First-principles data

We ran PBEsol+D3(BJ) on H5NCl2 (Imm2) (at 2 GPa) and found that its average volume per atom is 11.9 Å3/atom.
We ran HSE06 hybrid DFT on cubic CaZn$_{3}$ (Pm$\bar{3}$m, No. 221) and found that its average volume per atom is 20.7 Å3/atom.
We ran r2SCAN meta-GGA on Hg3Cd5S5Se3 (P3m1) and found that its average volume per atom is 26.9 Å3/atom.
When tetragonal BaIr$_{2}$Sb$_{2}$ (I4/mmm, No. 139) is calculated with DFT (PBEsol), the average volume per atom is 24.1 Å3/atom.
When orthorhombic Sc$_{4}$SeS$_{3}$Cl$_{4}$ (Fmm2, No. 42) is calculated with PET-OMat-S+D3(BJ) (machine-learned potential), the average volume per atom is 23.1 Å3/atom.
We ran Stillinger-Weber (force field) on trigonal Cd$_{3}$Hg$_{3}$S$_{2}$Se$_{4}$ (P3m1, No. 156) and found that its average volume per atom is 26.9 Å3/atom.
When hexagonal TaPdCu (P$\bar{6}$m2, No. 187) is calculated with r²SCAN+rVV10, the average volume per atom is 14.5 Å3/atom.
When trigonal MgZn$_{7}$S$_{6}$O$_{2}$ (P3m1, No. 156) is calculated with DFT-LDA, the average volume per atom is 17.0 Å3/atom.
When tetragonal Mg$_{2}$YZn$_{3}$ (P4/mmm, No. 123) is calculated with HSE12s, the average volume per atom is 19.9 Å3/atom.
When cubic Be$_{5}$Zn (F$\bar{4}$3m, No. 216) is calculated with TPSS, the average volume per atom is 9.0 Å3/atom.
We ran OFR2 on tetragonal Ta$_{2}$PdSb$_{3}$ (P$\bar{4}$m2, No. 115) and found that its average volume per atom is 20.0 Å3/atom.
When Ga4AlP4As (I-4m2) is calculated with PET-OMAD-S (machine-learned potential), the average volume per atom is 20.7 Å3/atom.
We ran PET-OMAD-S (machine-learned potential) on trigonal KNaSbH (P3m1, No. 156) and found that its average volume per atom is 27.9 Å3/atom.
We ran HSE06 hybrid DFT on rhombohedral Sn$_{3}$Ge$_{2}$SiN$_{8}$ (R3m, No. 160) (at 6 GPa) and found that its average volume per atom is 10.8 Å3/atom.
When monoclinic SiSH$_{2}$ (Cm, No. 8) is calculated with r²SCAN+rVV10, the average volume per atom is 17.7 Å3/atom.
When cubic LuRu$_{2}$ (Fd$\bar{3}$m, No. 227) is calculated with rMS-RPBEl, the average volume per atom is 17.0 Å3/atom.
When hexagonal ZnSe is calculated with r²SCAN+D4, the average volume per atom is 22.5 Å3/atom. In experiments on it, the volume is 22.39 Å³/atom (diffraction).
When cubic TiTaNbIr (F$\bar{4}$3m, No. 216) is calculated with r2SCAN meta-GGA, the average volume per atom is 16.1 Å3/atom.
When triclinic Sn$_{2}$AuI$_{7}$ (P$\bar{1}$, No. 2) is calculated with r2SCAN meta-GGA, the average volume per atom is 40.3 Å3/atom.
When monoclinic AgMgBi (C2/m, No. 12) is calculated with r²SCAN+SOC, the average volume per atom is 24.9 Å3/atom.
We ran DFT (PBEsol) on ZrHf2CuN (P4/mmm) and found that its average volume per atom is 16.4 Å3/atom.
When orthorhombic Cs$_{3}$RbBr$_{3}$I (Amm2, No. 38) is calculated with DFT (PBEsol), the average volume per atom is 47.1 Å3/atom.
When trigonal MgSn$_{2}$Se$_{2}$Te (P3m1, No. 156) is calculated with PET-OMAD-S (machine-learned potential), the average volume per atom is 26.1 Å3/atom.
We ran WC on Cs2MgGeCl6 (Fm-3m) and found that its average volume per atom is 27.4 Å3/atom.
When cubic Ag$_{3}$Ga (Pm$\bar{3}$m, No. 221) is calculated with PET-OMAD-S (machine-learned potential), the average volume per atom is 16.3 Å3/atom.
When rhombohedral Y$_{2}$Ga$_{2}$Al$_{3}$As$_{7}$ (R3m, No. 160) is calculated with DFT (PBEsol), the average volume per atom is 25.3 Å3/atom.
When orthorhombic Sn$_{2}$Ge$_{2}$SSe$_{2}$Te (Pmm2, No. 25) is calculated with DFT (PBEsol), the average volume per atom is 24.8 Å3/atom.
When trigonal Ga$_{3}$BN$_{3}$P (P3m1, No. 156) is calculated with r2SCAN meta-GGA, the average volume per atom is 11.6 Å3/atom.
When tetragonal HfTiSi (I4/mmm, No. 139) is calculated with HSE06 hybrid DFT, the average volume per atom is 17.1 Å3/atom.
We ran rVV10 on trigonal Sr$_{2}$TeI$_{2}$ (P$\bar{3}$m1, No. 164) (-1% biaxial strain in the (0001) plane) and found that its average volume per atom is 41.7 Å3/atom.
We ran SevenNet-l3i5 (machine-learned potential) on orthorhombic YAlO$_{3}$ (Pnma, No. 62) (+2.4% uniaxial strain along [100]) and found that its average volume per atom is 10.6 Å3/atom. In experiments on unstrained YAlO3 (P63/mmc), the volume is 12.34 Å³/atom (diffraction).
When monoclinic Pb$_{3}$GeSe$_{8}$ (P2/m, No. 10) is calculated with rVV10, the average volume per atom is 27.0 Å3/atom.